Computed values

Within HSE03, a (100)-oriented surface of ScZr2Fe (Pnma) (slab thickness = 9.4 Å) (remark: doubtful: it includes the strain energy of another functional's geometry) is found to have a surface energy of 1.66 J/m². Within GGA-PBEsol, a (110)-oriented surface of CrMn2Si (Fm-3m) (slab thickness = 3.9 Å) (remark: doubtful) is found to have a total magnetic moment per atom of 0.49 μ_B/atom. Within GGA-PBEsol, a neutral vacant chlorine site (Va_Cl) (next to 1 Mn) in NaTl2MnCl6 (I4/m) (pure-element reservoirs, 30-atom supercell) is found to have a formation energy of 1.31 eV. A neutral vacant copper site (Va_Cu) (next to 10 Cu and 2 Ni) in Ni2Cu7 (P-31m) (27-atom simulation cell) was studied in r²SCAN, where its mean density of states in a window of roughly ±0.4 eV centred on EF equals 0.575 states/eV per atom. Within HSE, BaIr2B2 (I4/mmm) is found to have a mean density of states in a window of roughly ±0.2 eV centred on EF of 0.161 states/eV per atom. The (010) surface of Na2AuCoO4 (Amm2) (5.4 Å film) was studied in HSE (remark: not the ground state), where its total magnetic moment per atom equals 0.25 μ_B/atom. A (010)-oriented surface of NbVSb4 (Cm) (slab thickness = 5.4 Å) was studied in vdW-DF2 (remark: doubtful: it includes the strain energy of another functional's geometry), where its surface energy equals 0.82 J/m². Within DFT-LDA, a (100)-oriented surface of ordered Mg0.4Cd0.6Te (Imm2) (slab thickness = 9.2 Å) is found to have a calculated minimum direct band gap of 1.717 eV. When Mg0.4Cd0.6Te (alloy, F-43m) is measured, the band gap is 2.35 eV (film, 5 K).